Calculated properties

La4Ag2PbGa in R-3m, #166
functional: AM05
mean density of states in a window of roughly ±0.2 eV centred on E_F: 0.992 states/eV per atom

UBi in Pm-3m
functional: WC
mean density of states in a window of roughly ±0.2 eV centred on E_F: 2.285 states/eV per atom
avg. Fermi velocity v_F: 1.120 10⁵ m/s
DOS spin polarization near E_F: 81.61 %
largest local magnetic moment (spin contribution): 2.397 μB
experiment: UBi (Fm-3m): ordered moment = 3 μB (for U, neutron diffraction)

Hf6PdGa2 in P-62m, #189
functional: AM05
mean density of states in a window of roughly ±0.2 eV centred on E_F: 0.903 states/eV per atom

Co3Ge2 in R-3m
functional: v2-sregTM
mean density of states in a window of roughly ±0.2 eV centred on E_F: 0.740 states/eV per atom
DOS spin polarization near E_F: -43.04 %
largest local magnetic moment (spin contribution): 0.485 μB

BaLuCuNiO5 in P4mm, #99
functional: DFT-PBEsol
mean density of states in a window of roughly ±0.2 eV centred on E_F: 0.406 states/eV per atom

NiO in P3m1
functional: DFT-PBEsol
mean density of states in a window of roughly ±0.2 eV centred on E_F: 0.973 states/eV per atom
DOS spin polarization near E_F: -37.53 %
largest local magnetic moment (spin contribution): 1.352 μB
experiment: NiO (phase not stated): ordered moment = 1.9 μB (for Ni, antiferromagnetic ordered phase)

ScZr2Au3Al3 in Amm2, #38
functional: DFT-r2SCAN
mean density of states in a window of roughly ±0.2 eV centred on E_F: 0.371 states/eV per atom

TaMoRh8 in Cmmm, #65, (001)-plane biaxial strain: -1%
functional: DFT-r2SCAN
mean density of states in a window of roughly ±0.2 eV centred on E_F: 1.021 states/eV per atom
E_strained − E_unstrained: 3.469 meV atom⁻¹
average of the two in-plane principal stresses (tension taken as positive): -3.965 GPa

ordered Nb0.375Ta0.625 in P4/mmm, #123
functional: WC
mean density of states in a window of roughly ±0.2 eV centred on E_F: 1.402 states/eV per atom

γ-TiAl in P4/mmm
functional: DFT (LDA)
mean density of states in a window of roughly ±0.2 eV centred on E_F: 0.922 states/eV per atom
avg. Fermi velocity v_F: 3.627 10⁵ m/s

C15 YNi2
functional: PBEsol+SOC
mean density of states in a window of roughly ±0.2 eV centred on E_F: 0.515 states/eV per atom

Au2Sb3 in P63/mmc, on the lattice of Au2Bi3
functional: DFT (LDA)
mean density of states in a window of roughly ±0.2 eV centred on E_F: 0.520 states/eV per atom

AgPbSBr in P4/nmm
functional: optB88-vdW
mean density of states in a window of roughly ±0.2 eV centred on E_F: 0.162 states/eV per atom

PdZrF6 in R-3, #148
functional: TM
mean density of states in a window of roughly ±0.2 eV centred on E_F: 1.056 states/eV per atom

Zr3CoBi in P21/m
functional: DFT-HSE06
mean density of states in a window of roughly ±0.2 eV centred on E_F: 0.570 states/eV per atom

Sr2Zn2GeSn in P-6m2
functional: LDA+U
mean density of states in a window of roughly ±0.2 eV centred on E_F: 0.291 states/eV per atom

Y2CoNi3Si4 in P-4m2, #115, (100)-plane biaxial strain: +1.5%
functional: MS-PBEl
mean density of states in a window of roughly ±0.2 eV centred on E_F: 0.421 states/eV per atom
DOS spin polarization near E_F: 14.16 %
largest local magnetic moment (spin contribution): 0.769 μB

CsCl-type TiAu, pressurized to 2.5 GPa
functional: DFT-PBEsol
mean density of states in a window of roughly ±0.2 eV centred on E_F: 1.446 states/eV per atom
avg. Fermi velocity v_F: 2.782 10⁵ m/s
DOS spin polarization near E_F: 23.33 %
largest local magnetic moment (spin contribution): 0.457 μB
experiment: TiAu (Pmma): ordered moment = 0.15 μB (for Ti, at 2 K, by neutron diffraction, on a polycrystal)

ε-W2C, (11-20)-plane biaxial strain: +2%
functional: DFT-PBEsol
mean density of states in a window of roughly ±0.2 eV centred on E_F: 0.597 states/eV per atom
E_strained − E_unstrained: 18.20 meV atom⁻¹
average of the two in-plane principal stresses (tension taken as positive): 11.57 GPa

ScGe2BiSe5 in R3m, #160
functional: DFT (LDA)
mean density of states in a window of roughly ±0.2 eV centred on E_F: 0.184 states/eV per atom

CaFe2Si2 in I4/mmm, #139, ε_[001] = -1%, uniaxial
functional: DFT (LDA)
mean density of states in a window of roughly ±0.2 eV centred on E_F: 0.829 states/eV per atom
largest local magnetic moment (spin contribution): 0.000 μB

TaNb2W4Cr in R-3m, #166
functional: DFT-r2SCAN
mean density of states in a window of roughly ±0.2 eV centred on E_F: 0.520 states/eV per atom
isotropic shear modulus μ (Hill approximation): 99.43 GPa
Young's modulus E in the Hill approximation: 264.0 GPa
c11: 374.4 GPa
c12: 190.9 GPa
c13: 194.7 GPa

Ti4TaC5 in I4/m, #87, using the Zr4TaC5 cell parameters
functional: DFT (LDA)
mean density of states in a window of roughly ±0.2 eV centred on E_F: 0.286 states/eV per atom

MnSnS3 in P21/m, #11, ferromagnetically ordered
functional: DFT-HSE06
mean density of states in a window of roughly ±0.2 eV centred on E_F: 0.124 states/eV per atom
DOS spin polarization near E_F: -32.23 %
largest local magnetic moment (spin contribution): 4.335 μB

SbGa2NAs2 in Imm2, #44
functional: LAK
mean density of states in a window of roughly ±0.2 eV centred on E_F: 0.283 states/eV per atom

CoCu5Pd3 in Imm2, #44, pressurized to 10 GPa
functional: DFT-r2SCAN
remark: doubtful: the run may have ended in a false, metastable or unconverged electronic or spin state
mean density of states in a window of roughly ±0.2 eV centred on E_F: 0.634 states/eV per atom
DOS spin polarization near E_F: -53.58 %
largest local magnetic moment (spin contribution): 2.033 μB

TaCo2 in Fd-3m, #227
functional: AM05
mean density of states in a window of roughly ±0.2 eV centred on E_F: 1.399 states/eV per atom
DOS spin polarization near E_F: -15.71 %
largest local magnetic moment (spin contribution): 0.300 μB

ZnSnGePAs in P1, #1, (001)-plane biaxial strain: -2%
functional: DFT (LDA)
mean density of states in a window of roughly ±0.2 eV centred on E_F: 0.054 states/eV per atom
E_strained − E_unstrained: 7.780 meV atom⁻¹
average of the two in-plane principal stresses (tension taken as positive): -3.054 GPa

Sc2TaCo2 in Cmmm
functional: BEEF-vdW
mean density of states in a window of roughly ±0.2 eV centred on E_F: 1.174 states/eV per atom

WC2 in R-3m, #166
functional: WC
mean density of states in a window of roughly ±0.2 eV centred on E_F: 0.276 states/eV per atom
avg. Fermi velocity v_F: 9.143 10⁵ m/s

A15 V3Au in Pm-3n
functional: r²SCAN+rVV10
mean density of states in a window of roughly ±0.2 eV centred on E_F: 1.593 states/eV per atom

TaSe2 in R3m, at 6 GPa
functional: r²SCAN+rVV10
mean density of states in a window of roughly ±0.2 eV centred on E_F: 0.732 states/eV per atom
avg. Fermi velocity v_F: 3.028 10⁵ m/s